TiTa3Co8 (P-4m2) | MACE-MPA-0 (machine-learned potential) (remark: without LO-TO splitting) | top optical phonon 349 cm-1
ordered In0.5Ga0.5P0.5Sb0.5 (Pmm2) | MACE-MPA-0 (machine-learned potential) (remark: without LO-TO splitting) | top optical phonon 295 cm-1
ZrSe (P63/mmc), at the lattice parameters of ZrTe | DFT-r2SCAN (remark: without LO-TO splitting) | top optical phonon 136 cm-1
ordered AlP0.5As0.5 (R3m), (11-20) plane strained biaxially by -1.2% | DFT-PBEsol (remark: without LO-TO splitting) | top optical phonon 427 cm-1
CaNbAsO6 (P312) | MACE-MPA-0 (machine-learned potential) (remark: without LO-TO splitting) | top optical phonon 703 cm-1
ordered Si0.125Ge0.875 (P-43m) | AM05 (remark: without LO-TO splitting) | top optical phonon 381 cm-1
zabuyelite (dilithium carbonate) (C2/c) | DFT-PBE (remark: without LO-TO splitting) | top optical phonon 1449 cm-1; vs measured: highest zone-centre phonon = 1468 cm⁻¹ (powder, ATR infrared spectroscopy)
ordered CdS0.4Se0.4Te0.2 (I-4m2) | Stillinger-Weber (force field) (remark: without LO-TO splitting) | top optical phonon 372 cm-1
Cu3AsSe3S (R3m) | PET-OMat-S (machine-learned potential) (remark: without LO-TO splitting) | top optical phonon 302 cm-1
CuAgB2H8 (P3m1) | PET-MAD-S 1.6 (machine-learned potential) (remark: without LO-TO splitting) | top optical phonon 2475 cm-1
Cr3GaO (Pm-3m) | vdW-DF-cx (remark: without LO-TO splitting) | top optical phonon 500 cm-1
Pb3HfZrSnO9 (P3m1) | MACE-MPA-0 (machine-learned potential) (remark: without LO-TO splitting) | top optical phonon 731 cm-1
SnS2, sheet, +3% biaxial strain in its plane | PW91 (remark: without LO-TO splitting) | top optical phonon 327 cm-1
MgLiSn (F-43m) | PET-OMAD-S (machine-learned potential) (remark: without LO-TO splitting) | top optical phonon 374 cm-1
Bi4O3Te3 (C2) | PBE+D3(BJ) (remark: without LO-TO splitting) | top optical phonon 409 cm-1
ordered AlP0.5Sb0.5 (R3m), pressure: 0.5 GPa | MACE-MPA-0 (machine-learned potential) (remark: without LO-TO splitting) | top optical phonon 412 cm-1
PtIrNi2Si4 (Pm) | MACE-MPA-0 (machine-learned potential) (remark: without LO-TO splitting) | top optical phonon 390 cm-1
α-quartz silicon dioxide, pressure: 6 GPa | DFT-PBE (remark: without LO-TO splitting) | top optical phonon 1115 cm-1; vs measured: SiO2 (P3221) at ambient pressure: highest zone-centre phonon = 1157 cm⁻¹ (1.5 K, infrared reflectivity fit)
ordered SnS0.5Se0.5 (P4/mmm), +1.6% [100] uniaxial strain | DFT-r2SCAN (remark: without LO-TO splitting) | top optical phonon 95 cm-1
zinc-blende GaAs (F-43m), -3% uniaxial strain along [001], other dimensions held | GFN1-xTB (tight binding) (remark: without LO-TO splitting) | top optical phonon 226 cm-1; vs measured: unstrained GaAs (F-43m): highest zone-centre phonon = 269 cm⁻¹ (far-infrared ellipsometry)
boron nitride (P-6m2), pressure: 1.5 GPa | DFT (LDA) (remark: without LO-TO splitting) | top optical phonon 1403 cm-1; vs measured: BN (hexagonal, AA' stacking, P63/mmc) at ambient pressure: highest zone-centre phonon = 1367 cm⁻¹ (infrared spectroscopy)
Ru2MnPt3Ni2 (Cmmm) | PET-OMat-S (machine-learned potential) (remark: without LO-TO splitting) | top optical phonon 224 cm-1
Al3As2Sb (I-4m2) | DFT-r2SCAN (remark: without LO-TO splitting) | top optical phonon 375 cm-1
ordered MgSe0.25Te0.75 (P3m1), (0001) plane strained biaxially by -1.5%, remaining dimensions unchanged | DFT (LDA) (remark: without LO-TO splitting) | top optical phonon 320 cm-1
C15 ZrMo2 (Fd-3m), (001) plane strained biaxially by +1.6% | DFT-PBEsol (remark: without LO-TO splitting) | top optical phonon 325 cm-1
3C-carborundum (F-43m), +2.4% [001] uniaxial strain | DFT-PBEsol (remark: without LO-TO splitting) | top optical phonon 778 cm-1; vs measured: unstrained SiC (3C (zinc blende), F-43m): highest zone-centre phonon = 797.5 cm⁻¹ (292 K, FTIR reflectance)
Ti2IrNiSi4 (Pm) | PET-OMat-S (machine-learned potential) (remark: without LO-TO splitting) | top optical phonon 460 cm-1
diamond cubic elemental tin | PBE+D3(BJ) (remark: without LO-TO splitting) | top optical phonon 181 cm-1; vs measured: Sn (diamond cubic (alpha-Sn), Fd-3m): highest zone-centre phonon = 198 cm⁻¹ (film, 300 K, Raman spectroscopy)
CuPt-ordered InGaSb2 (R3m), at 8 GPa | DFT-PBE (remark: without LO-TO splitting) | top optical phonon 239 cm-1
SnPtS4 (P2/m) | PET-OMat-S+D3(BJ) (machine-learned potential) (remark: without LO-TO splitting) | top optical phonon 336 cm-1
caesium azide (P4/mmm) | DFT (LDA) (remark: without LO-TO splitting) | top optical phonon 2152 cm-1; vs measured: CsN3 (I4/mcm): highest zone-centre phonon = 2022 cm⁻¹ (azide antisymmetric stretch (nu3), infrared active)
Pb3Se2Te (P-3m1), (0001) plane strained biaxially by -1.5% | GFN1-xTB (tight binding) (remark: without LO-TO splitting) | top optical phonon 190 cm-1